Calculated properties

Experiment gives Pr2O3 (P-3m1) a formation enthalpy of -1810 kJ/mol (powder, 298 K, solution calorimetry). A-type Pr2O3 [P-3m1] was studied in revTPSS, where its ΔE_f equals -3.32 eV/atom. Within vdW-DF2, LiCu3TiS4 [P-43m] is found to have a ΔE_f of -0.94 eV/atom. PrFe4P12 [Im-3] was studied in r²SCAN, where its ΔE_f equals -0.54 eV/atom. In experiments on NiS2 (Pa-3), the formation enthalpy is -140 kJ/mol (298 K). Within LDA, pyrite-type NiS2 is found to have a ΔE_f of -0.43 eV/atom. Experiment gives NH6AsO4 (I-42d) a formation enthalpy of -1064.1 kJ/mol (single crystal, 298.15 K). Within PBE, NH6AsO4 [I-42d] is found to have a ΔE_f of -0.89 eV/atom. Within vdW-DF3-opt2, β-pyrochlore CsOs2O6 is found to have a ΔE_f of -1.41 eV/atom. NbFeSb [F-43m] was studied in PBE, where its ΔE_f equals -0.34 eV/atom. Experiment gives Cu3Sn (ε) a formation enthalpy of -33 kJ/mol, or -0.085 eV/atom (298 K). ε-Cu3Sn [Cmcm] was studied in revPBE, where its ΔE_f equals 0.02 eV/atom.